| formula | symmetry | case | functional | remark | result | measured |
|---|---|---|---|---|---|---|
| tetragonal sodium lanthanum titanate (NaLaTi₂O₆) | P4/mmm | in the NaLaZr₂O₆ lattice | r²SCAN | doubtful | hole effective mass m_h* harmonically averaged over directions 1.602 m_0 | - |
| orthorhombic BaVO₂S | Pmm2 | ferromagnetic (100) planes stacked antiferromagnetically | PBEsol | - | density 5.073 g cm⁻³; mean NN distance 2.134 Å | - |
| trigonal ordered Si₀.₅Ge₀.₅ | P3m1 | - | PBEsol | without LO-TO splitting | highest optical phonon frequency at Γ 477 cm^-1 | Si0.5Ge0.5 (diamond-type random alloy, Fd-3m): highest zone-centre phonon = 490 cm⁻¹ (film, 300 K, Raman scattering) |
| molybdenum(IV) telluride (MoTe₂) | - | isolated sheet, +4.8% uniaxial strain along the shortest lattice vector | LDA | - | calculated electronic band gap 1.04 eV | - |
| TiSSe | - | sheet, +3% biaxial strain in its plane | LDA | doubtful | density of states N(E) averaged over approximately E_F ± 0.2 eV 0.208 states/eV per atom | - |
| monoclinic titanium orthosilicate (TiSiO₄) | C2 | (001) biaxial strain, ε_∥ = +1.5%, ε_⊥ = 0 | RPBE | - | calculated direct band gap 3.736 eV | - |
| PbTiO2Se | P4/mmm | on the lattice of PbTiO2S | HSE06 | - | calculated direct band gap 0.353 eV | - |
| monoclinic ordered In₀.₂₅Ga₀.₇₅P | Cm | +2.4% isotropic strain within the (100) plane | PBEsol | - | first-shell P bond distance (max.) 2.545 Å; out-of-plane strain normal to (100) -1.133 % | - |
| platinum(IV) selenide (PtSe₂) | - | isolated sheet, ε_biax = -1.5% in plane | PBE | - | IP 5.51 eV | - |
| 21R-SiC | R3m | -0.8% biaxial strain in the (0001) plane | PBE | - | hole effective mass m_h* harmonically averaged over directions 0.713 m_0; elastic strain energy 2.517 meV atom⁻¹; ⟨σ_∥⟩ (tension positive) -4.790 GPa | unstrained SiC (6H, P63mc): hole mass = 1 m_e (single overall value) |
| tetragonal La₂FeCoSi₂ | P4̄m2 | - | PBEsol | - | E_form -0.68 eV atom⁻¹ | - |
| SiO2 | Fddd | - | PBEsol | without LO-TO splitting | highest optical phonon frequency at Γ 1242 cm^-1 | SiO2 (rutile (stishovite), P42/mnm): highest zone-centre phonon = 967 cm⁻¹ (Raman scattering) |